{"formula": "Er₃O₄Br", "sg": "Cmcm, No. 63", "xc": "DFT (PBE)", "formation energy [eV/atom]": -3.36}
{"formula": "beryllium dichloride", "sg": "P4̄3n, No. 218", "xc": "r2SCAN0", "formation energy [eV/atom]": -1.66, "experiment": "BeCl2 (phase not stated): formation enthalpy = -490.4 kJ/mol, or -1.694 eV/atom (298.15 K)"}
{"formula": "TlCdCl3", "sg": "Pm-3m", "xc": "hybrid DFT (HSE06)", "calculated least direct gap [eV]": 4.32}
{"formula": "double perovskite Cs₂AgScBr₆", "xc": "r2SCAN+rVV10", "density [g/cm³]": 4.59, "energy above competing phases [meV/atom]": -4, "cohesive energy [eV/atom]": 3.54}
{"formula": "BaZnSbF", "sg": "P4/nmm", "xc": "r2SCAN+rVV10", "volume [Å³/atom]": 23.7, "experiment": "volume = 24.08 Å³/atom (293 K, diffraction)"}
{"formula": "SrLu2O4", "sg": "Fd-3m", "xc": "hybrid DFT (HSE06)", "calculated band gap [eV]": 4.90}
{"formula": "FeMoCl₆", "sg": "R3, No. 146", "xc": "r2SCAN+U+rVV10", "calculated least direct gap [eV]": 1.73}
{"formula": "KNiMnF₆", "sg": "Imma, No. 74", "xc": "r2SCAN+U", "largest atomic moment [μB]": 3.30, "magnetisation [T]": 0.00, "lead of parallel spins over the best other order [meV per magnetic atom]": -8.7}
{"formula": "MgFeNi₆H₂", "sg": "Fm3̄m, No. 225", "xc": "DFT (r2SCAN)", "calculated band gap [eV]": 0.00}
{"formula": "CsMnVO₄", "sg": "F4̄3m, No. 216", "xc": "DFT (r2SCAN)", "largest atomic moment [μB]": 3.77, "magnetisation [T]": 0.00, "lead of parallel spins over the best other order [meV per magnetic atom]": -17}
{"formula": "Cs₃Co₂Fe₂O₈", "sg": "C2, No. 5", "xc": "r2SCAN+U", "magnetic moment [μB/atom]": 0.07}
{"formula": "titanium sesquioxide", "sg": "Immm, No. 71", "xc": "r2SCAN+U+rVV10", "volume [Å³/atom]": 11.2, "experiment": "Ti2O3 (R-3c): volume = 10.53 Å³/atom (diffraction)"}
{"formula": "osmium(IV) oxide", "sg": "C2/m, No. 12", "xc": "DFT (r2SCAN)", "magnetic moment [μB/atom]": 0.00}
{"formula": "vanadium(III) oxyfluoride", "sg": "Pmn2₁, No. 31", "xc": "DFT (PBE)", "formation energy [eV/atom]": -2.55}
{"formula": "triiron tetraselenide", "sg": "P4̄2m, No. 111", "xc": "hybrid DFT (HSE06)", "calculated band gap [eV]": 1.62, "experiment": "Fe3Se4 (C2/m): band gap = 0 eV (metallic, no gap)"}
{"formula": "BaCu2Zn3", "sg": "Cmcm", "xc": "DFT (r2SCAN)", "formation energy [eV/atom]": -0.19}
{"formula": "ZnAlPSe", "sg": "Pmc2₁, No. 26", "xc": "DFT (r2SCAN)", "magnetic moment [μB/atom]": 0.00}
{"formula": "MoN2H2", "sg": "I-42d", "xc": "DFT (r2SCAN)", "magnetic moment [μB/atom]": 0.00}
{"formula": "Li₄Ti₃O₈", "sg": "C2/m, No. 12", "xc": "r2SCANh", "calculated band gap [eV]": 3.60}
{"formula": "manganese monoarsenide", "sg": "Fm3̄m, No. 225", "xc": "hybrid DFT (HSE06)", "largest atomic moment [μB]": 4.23, "magnetisation [T]": 1.26, "lead of parallel spins over the best other order [meV per magnetic atom]": 73, "experiment": "MnAs (P63/mmc): ordered moment = 2.7 μB (powder, for Mn, 293 K, form factor extrapolated to H = 0, neutron diffraction), saturation magnetisation = 1.09 T (0 K)"}
{"formula": "iron sesquioxide", "sg": "C2/c, No. 15", "xc": "r2SCAN+U+rVV10", "volume [Å³/atom]": 11.0, "experiment": "Fe2O3 (R-3c): volume = 10.06 Å³/atom (diffraction)"}
{"formula": "BaCu₂ThSe₄", "sg": "Cm, No. 8", "xc": "r2SCAN+rVV10", "density [g/cm³]": 6.30, "energy above competing phases [meV/atom]": 45, "cohesive energy [eV/atom]": 4.88}
{"formula": "Li₂Ag₂TiS₄", "sg": "I4̄2m, No. 121", "xc": "hybrid DFT (HSE06)", "volume [Å³/atom]": 21.4}
{"formula": "Gd₂H₄Te", "sg": "R3̄m, No. 166", "xc": "DFT (r2SCAN)", "shear modulus [GPa]": 53.7, "Young's modulus [GPa]": 130}
{"formula": "NaAl(CO3)2", "sg": "R32", "xc": "hybrid DFT (HSE06)", "calculated least direct gap [eV]": 6.22, "density [g/cm³]": 2.73, "energy above competing phases [meV/atom]": 70}
{"formula": "PrLuO3", "sg": "Cmcm", "xc": "DFT (r2SCAN)", "density [g/cm³]": 8.58}
{"formula": "NaCuS", "sg": "Pnma", "xc": "hybrid DFT (HSE06)", "volume [Å³/atom]": 23.0}
{"formula": "Na5Li(O2)3", "sg": "P-6m2", "xc": "DFT (r2SCAN)", "formation energy [eV/atom]": -1.22}
{"formula": "RbInPb", "sg": "P4/nmm", "xc": "DFT (r2SCAN)", "density [g/cm³]": 6.02, "energy above competing phases [meV/atom]": -5, "cohesive energy [eV/atom]": 2.29, "states at Fermi level [per eV per atom]": 0.21}
{"formula": "LiNi₂F₆", "sg": "Cmmm, No. 65", "xc": "r2SCAN+U", "volume [Å³/atom]": 10.4}
{"formula": "Cs₂ZnSn₄", "sg": "Pmmn, No. 59", "xc": "DFT (PBE)", "density [g/cm³]": 4.76, "energy above competing phases [meV/atom]": 9, "cohesive energy [eV/atom]": 2.39}
{"formula": "Na₃LaSb₂", "sg": "I4̄2d, No. 122", "xc": "r2SCAN+rVV10", "formation energy [eV/atom]": -0.79}